Computed values

Q: What does r2SCAN meta-GGA give for K2TaNbO6 (R3m) (-4.5% biaxial strain in the (11-20) plane) (remark: doubtful)?
A: The energy relative to the unstrained cell is 64.71 meV/atom.

Task: estimate the DFT-LDA result for Fe (I4/mmm) (remark: doubtful).
Answer: volume 9.6 Å³/atom
Measurements on Fe (Im-3m) find a volume of 11.70 Å³/atom (8 K, diffraction).

Q: What does PBE+D2 give for Sr2H2ClBr (P4mm) (at 4 GPa)?
A: The theoretical band gap is 3.55 eV.

Q: What does DFT-LDA give for KLaSn2O6 (Amm2) (at 4 GPa)?
A: The theoretical smallest direct gap is 1.859 eV.

Q: What does WC give for Sr2TiNbSe6 (P4/mmm) (remark: doubtful)?
A: The density of states within about 0.2 eV of the Fermi level is 0.400 states/eV per atom.

Q: What does PBE+D3(BJ) give for Cd2PI (R3m) (-1.5% biaxial strain in the (0001) plane) (remark: without LO-TO splitting)?
A: The highest zone-center phonon frequency is 308 cm-1.

Task: estimate the PBE+D3 result for ordered KI0.5Br0.5 (P4/mmm).
Answer: formation energy -1.87 eV/atom

Task: estimate the rev-vdW-DF2 result for ordered MoSe0.25Te1.75 (Pm) (+1.5% isotropic strain within the (001) plane) (remark: doubtful).
Answer: hole mass (harmonic mean over directions) 1.624 m_e and energy relative to the unstrained cell 5.081 meV/atom

Q: What does rev-vdW-DF2 give for CuGaO2 (Cmc21) (+1.5% isotropic strain within the (001) plane)?
A: The energy relative to the unstrained cell is 3.109 meV/atom and the mean in-plane stress, positive in tension is 2.973 GPa.

Q: What does PW91 give for TiWTaC3 (C2/c) (remark: doubtful: it includes the strain energy of another functional's geometry)?
A: The energy relative to the Imm2 order is -0.729 meV/atom.

Task: estimate the PET-MAD-S 1.6 (machine-learned potential) result for Nb2CSi (R-3m).
Answer: bulk modulus 197 GPa

Task: estimate the CHGNet 0.3.0 (machine-learned potential) result for CoZnOTe (P3m1).
Answer: elastic constant C44 5.13 GPa, Poisson's ratio (Hill average) 0.406, longitudinal speed of sound in a polycrystal 2.952 km/s, transverse speed of sound in a polycrystal 1.175 km/s and elastic Debye temperature 149.8 K

Task: estimate the DFT (PBE) result for CaCoSO (Cmcm).
Answer: formation energy -1.40 eV/atom

Task: estimate the DFT-LDA result for AlTaO4 (Pbcn) (-3% biaxial strain in the (100) plane, other dimensions held).
Answer: theoretical smallest direct gap 3.438 eV

Q: What does DFT (PBEsol) give for GaAl2As3 (P3m1)?
A: The volume is 23.0 Å³/atom.

Task: estimate the r2SCAN meta-GGA result for FeAl (Pm-3m) (uniaxial strain ε = +2% along [001]).
Answer: density of states within about 0.2 eV of the Fermi level 0.765 states/eV per atom, mean Fermi velocity 2.780 10⁵ m/s, spin polarisation near the Fermi level -78.28 %, largest spin moment on one atom 0.892 μB, energy relative to the unstrained cell -2.023 meV/atom and uniaxial stress, positive in tension -8.374 GPa
Experiment gives unstrained FeAl (Pm-3m) an ordered moment of 0 μB (for Fe).

Task: estimate the HSE06 hybrid DFT result for Sc3YAl2N6 (Pmm2).
Answer: theoretical band gap 1.54 eV

Q: What does BLYP give for In5AlN6 (Cm)?
A: The theoretical band gap is 0.00 eV.

Q: What does DFT (PBE) give for CaF2-type NiSi2?
A: The density of states within about 0.2 eV of the Fermi level is 0.291 states/eV per atom and the mean Fermi velocity is 6.643 10⁵ m/s.

Q: What does PET-OMat-S (machine-learned potential) give for BiSb (R3m) (+3% biaxial strain in the (11-20) plane)?
A: The energy relative to the unstrained cell is 12.53 meV/atom and the mean in-plane stress, positive in tension is 1.728 GPa.

Q: What does DFT (PBEsol) give for TiMo3C4 (C2/m) (+1% isotropic strain within the (001) plane)?
A: The density of states within about 0.2 eV of the Fermi level is 0.434 states/eV per atom, the energy relative to the unstrained cell is 4.105 meV/atom and the mean in-plane stress, positive in tension is 6.828 GPa.

Q: What does r2SCAN meta-GGA give for TaNbO5 (P2/m)?
A: The volume is 12.3 Å³/atom.

Q: What does DFT (PBE) give for LiPt7 (Fm-3m) (remark: doubtful: it includes the strain energy of another functional's geometry)?
A: The formation energy is -0.24 eV/atom.

Q: What does HSE06@PBE give for a two-dimensional (2D) nanosheet of Sb2Te3 (both in-plane lattice constants changed by +1%)?
A: The theoretical smallest direct gap is 1.187 eV.

Task: estimate the DFT (PBE) result for anatase-type SnO2 (I41/amd) (on the lattice of ZrO2).
Answer: mean distance to the nearest neighbour 2.090 Å and mean distance from the Sn site to its 6 nearest neighbours 2.107 Å

Task: estimate the PET-MAD-S 1.6 (machine-learned potential) result for Na6ZnCd2 (C2/m).
Answer: formation energy -0.02 eV/atom

Q: What does DFT-LDA give for CaCo2SnO6 (R32) (at 6 GPa) (remark: doubtful: the gap is so narrow that the bands may be crossed or inverted)?
A: The theoretical smallest direct gap is 0.194 eV.

Task: estimate the PET-OMat-S+D3(BJ) (machine-learned potential) result for SnZr3SSe7 (P3m1).
Answer: bulk modulus 38 GPa

Task: estimate the DFT (PBE) result for Nb (Fm-3m).
Answer: density 8.256 g/cm³, mean distance to the nearest neighbour 2.979 Å, lattice constant a 4.212 Å and mean distance from the Nb site to its 12 nearest neighbours 2.979 Å
Experiment gives Nb (bcc, Im-3m) a density of 8.6 g/cm³ (293 K).

Task: estimate the DFT (PBEsol) result for Re3Co3Pt2 (Amm2).
Answer: formation energy -0.05 eV/atom

Q: What does MACE-MPA-0 (machine-learned potential) give for Y6ZnInC2 (P4/mmm)?
A: The lowest optical phonon at the zone centre (negative if imaginary) is 66.39 cm⁻¹.

Task: estimate the DFT (PBEsol) result for ScYTa2O8 (C2).
Answer: theoretical band gap 3.81 eV